DFT results

Measurements on CdCO3 (R-3c) find a volume of 11.39 Å³/atom (diffraction). Calculations on otavite (cadmium carbonate) with PET-OMAD-S (machine-learned potential) yield a volume of 11.4 Å³ per atom.

When NaInSe2 (R-3m) is measured, the volume is 23.79 Å³/atom (diffraction). Calculations on NaInSe2 (R-3m) with GGA-PBEsol yield a volume of 23.7 Å³ per atom.

With GGA-PBEsol, we obtain for Ti3NbC4 (Pm-3m) a volume of 10.2 Å³ per atom.

Measurements on unstrained YC2 (I4/mmm) find a volume of 13.95 Å³/atom (diffraction). With PW91, we obtain for tetragonal yttrium dicarbide (-3% uniaxial strain along [001]) a volume of 13.6 Å³ per atom.

Calculations on MgZnO2 (R3m) (+1.5% biaxial strain in the (0001) plane) with rigid-ion Morse (force field) yield a volume of 12.1 Å³ per atom.

Experimentally, Li2AgIn (F-43m) has a volume of 17.74 Å³/atom (diffraction). Calculations on Li2AgIn (F-43m) with GGA-PBEsol yield a volume of 17.0 Å³ per atom.

As measured, unstrained TaC (Fm-3m) has a volume of 11.04 Å³/atom (diffraction). Calculations on rocksalt tantalum carbide (Fm-3m) (-0.5% biaxial strain in the (001) plane) with GGA-PBEsol yield a volume of 10.8 Å³ per atom.

In the lab, unstrained Rb2S (Fm-3m) shows a volume of 37.31 Å³/atom (diffraction). With GGA-PBEsol, we obtain for antifluorite rubidium sulfide (+0.75% uniaxial strain along [001]) a volume of 37.4 Å³ per atom.